DFT results

Crystal & Space group & Case & Functional & Calculated band gap Eg [eV] & experiment \\
\hline
WAsBi & I4/mmm & - & HSE & 0.00 & - \\
C2H5AsO2 & P1 & external pressure of 4 GPa & DSH & 6.83 & - \\
ordered MgMnS1.5Se0.5 & R3m & same cell size and shape as Mg2Cd2S3Se & r²SCAN & 1.43 & - \\
VMo3S8 & P-6m2 & (0001) in-plane biaxial strain of -1.5% & PBEsol+DMFT & 0.00 & - \\
VRu2O6 & Cmmm & - & r²SCAN & 0.00 & - \\
NiV6Si & Pm-3 & - & r²SCAN & 0.00 & - \\
CO2-III & Cmce & -2.4% uniaxial strain along [100] & GLLB-SC & 11.23 & - \\
Sr2OTe & P4/nmm & at 2 GPa & evGW0@r2SCAN & 3.36 & - \\
MoLa2O6 & I-42m & - & GW (G0W0 from HSE06) & 5.96 & band gap 3.65 eV (powder, absorption edge from reflection spectrum) \\
TaYS4 & P2/m & - & r2SCAN+D3(BJ) & 0.48 & - \\
Pb5MgSe2Te4 & P3m1 & - & r²SCAN & 1.09 & - \\
PtPd5La2Si & Cm & - & GGA-PBEsol & 0.00 & - \\
ordered Zn0.75Hg0.25Se0.5Te0.5 & Amm2 & same cell size and shape as Cd3HgSe2Te2 & HSE & 0.77 & - \\
Lu2MgB6 & P6/mmm & P6/mmm atomic arrangement with 67% mixed pairs & HSE & 0.00 & - \\
Ag3Re5 & Cmm2 & same cell size and shape as Nb5Ag3 & vdW-DF2 & 0.00 & - \\
AgGaSe2O8 & C2/m & +2.4% uniaxial strain along [001] & HSE12s & 3.78 & - \\